Calculated properties

With LDA, we obtain for a neutral manganese-on-nickel antisite (Mn_Ni) in hexagonal NiMnP (P6̄2m, no. 189) (27-atom supercell, elemental reference states) (remark: doubtful: it includes the strain energy of another functional's geometry) a formation energy E_f of -0.16 eV.
With MS2, we obtain for substitutional sulfur on the nitrogen site (S_N) in willemite-II Si₃N₄ (1 of 16 replaced) (remark: doubtful) a total spin magnetic moment of the cell of 0.482 μ_B and a largest local spin magnetic moment μ_spin of 0.020 μ_B.
With GGA-PBE, we obtain for substitutional aluminum on the cadmium site (Al_Cd) (next to 3 Se and 1 Te) in rhombohedral Cd₂SeTe (R3m, no. 160) (1 of 14 replaced) a substitutional energy of 0.42 eV.
Calculations on a neutral missing manganese atom (v_Mn) in a sheet of H₂MnO₂ (35-atom host supercell) with RPBE (remark: not the ground state) yield an E_vac − E_VBM of 3.15 eV.
Calculations on hexagonal Zn₃Ni₄La₂Ge₃ (P6/mmm, no. 191) with PET-OMat-S (machine-learned potential) yield a second-order elastic constant C44 of 45.49 GPa and a highest Γ-point phonon frequency of the simulation cell of 276.6 cm-1.
With PET-OMat-S (machine-learned potential), we obtain for orthorhombic NbTa₃TiC₅ (Imm2, no. 44) a shear modulus (VRH average) of 175.3 GPa, a VRH-averaged elastic modulus E of 440.1 GPa, a Poisson's ratio νH in the Hill approximation of 0.255, a longitudinal wave speed cL in a polycrystal of 6.919 km s⁻¹, a polycrystalline shear wave velocity of 3.967 km s⁻¹ and a Debye temperature from elastic constants of 588.4 K.
With GGA-PBEsol, we obtain for the (101̄0) hexagonal Pd₂Si surface (P6̄2m, no. 189) (film 22.2 angstroms in thickness) an E_vac − EF of 4.70 eV. As measured, Pd2Si (P-62m) has a work function of 5.1 eV (approximate mid-value of reported values).
With GGA-PBE, we obtain for monoclinic TiHfN₂O (Cc, no. 9) a cell volume per atom of 11.7 Å^3/atom.
Calculations on monoclinic Ga₂InSe₃ (Cm, no. 8) with HSE06@PBE yield a computed Eg of 1.32 eV.
Calculations on rhombohedral Ta₄Sn₃CaO₁₄ (R3̄m, no. 166) with LDA (remark: doubtful: it includes the strain energy of another functional's geometry) yield a Ca₂Ta₂O₇–Sn₂Ta₂O₇ mixing energy (Fd3̄m endmembers as reference) of -3.777 meV/atom.
With MACE-MPA-0 (machine-learned potential), we obtain for monoclinic Co₂PdPtSi₃Ge (Pm, no. 6) an enthalpy of formation of -0.53 eV atom⁻¹.
With GGA-PBE, we obtain for the (010) monoclinic Ga₄InAlP₄As₂ surface (Cm, no. 8) (film 17.8 angstroms in thickness) an E_vac − E_CBM of 4.26 eV.
Calculations on the (100) tetragonal TiSrO₃ surface (film 5.5 angstroms in thickness) with GGA-PBE yield an E_vac − E_VBM of 5.49 eV. Experimentally, TiSrO3 (cubic perovskite, Pm-3m) has an ionisation energy of 7.5 eV ((001) face, photoelectron spectroscopy).
With PET-MAD-S 1.6 (machine-learned potential), we obtain for wurtzite AlAs a bulk modulus K of 69 GPa. As measured, AlAs (F-43m) has a bulk modulus of 75.3 GPa.
With LDA, we obtain for substitutional vanadium on the molybdenum site in hexagonal CrMoC₂ (P6₃/mmc, no. 194) (1 of 8 replaced) a density of states within about 0.4 eV of the Fermi energy of 0.411 states/eV per atom.
Calculations on spinel In₂MnO₄ with LDA (remark: not the ground state) yield a magnetic moment per atom of 0.71 μ_B/atom.
Calculations on MoP (P63/mmc) with PW91 yield a computed Eg of 0.00 eV. Experiment gives MoP (P-6m2) a band gap of 0 eV (a metal, no gap).
With GGA-PBEsol, we obtain for trigonal AlCuTe₂ (P3̄m1, no. 164) a cell length a of 3.956 Å and a cell parameter along the c axis of 6.452 Å.
With LDA, we obtain for trigonal Al₅Cu₂Ni₂Pt (P3m1, no. 156) a density of states within about 0.4 eV of the Fermi energy of 0.313 states/eV per atom.
With GGA-PBEsol, we obtain for monoclinic Pt₂GeSi (P2₁/m, no. 11) a density of states within about 0.2 eV of the Fermi energy of 0.263 states/eV per atom.
With r2SCAN+D3(BJ), we obtain for tetragonal RbCsH₂ (P4/mmm, no. 123) a cell volume per atom of 29.0 Å^3/atom.
With LDA, we obtain for monoclinic PdTa₂S₆ (C2/m, no. 12) (remark: doubtful: it includes the strain energy of another functional's geometry) an enthalpy of formation of -1.00 eV atom⁻¹.
With GGA-PBEsol, we obtain for the (11-20) surface of BeTiB (P-6m2) (4.9 Å film) (remark: doubtful: it includes the strain energy of another functional's geometry) a γ_surf of 3.58 J/m^2.
With GGA-PBE, we obtain for a thin (0001)-oriented layer of In (around 14 angstroms thick, outermost indium swapped out for silver) an average nearest-neighbour interatomic distance of 3.031 Å and a nearest-neighbour separation between a substitutional atom and the host film of 2.945 Å.
With GGA-PBEsol, we obtain for the (101̄0) trigonal AlSc₂N₃ surface (P3̄m1, no. 164) (film 10.7 angstroms in thickness) a γ_surf of 3.22 J/m^2.
With AM05, we obtain for orthorhombic Al₂Ga₄P₃N₃ (C222, no. 21) an enthalpy of formation of -0.51 eV atom⁻¹.
With r²SCAN, we obtain for a thin (100)-oriented layer of TiHfO₄ (around 8 angstroms thick, outermost oxygen swapped out for selenium) an E_vac − E_VBM of 7.34 eV.
With GGA-PBE, we obtain for monoclinic Cd₃Te₂Se (Cm, no. 8) a cell volume per atom of 34.0 Å^3/atom.
Calculations on WMoGe2Si2 (Cmmm) with GGA-PBE yield a density of states within about 0.4 eV of the Fermi energy of 0.204 states/eV per atom.
Calculations on the (001) orthorhombic Nb₂TaCN₂ surface (Immm, no. 71) (film 14.0 angstroms in thickness) with GGA-PBE yield a density of states within about 0.2 eV of the Fermi energy of 0.451 states/eV per atom.
With LDA, we obtain for PtTe2 (P-3m1) (remark: doubtful) a density of states within about 0.4 eV of the Fermi energy of 0.395 states/eV per atom.
With PBE+D4, we obtain for tetragonal SrBaK₅Sb₃ (I4̄m2, no. 119) an enthalpy of formation of -0.52 eV atom⁻¹.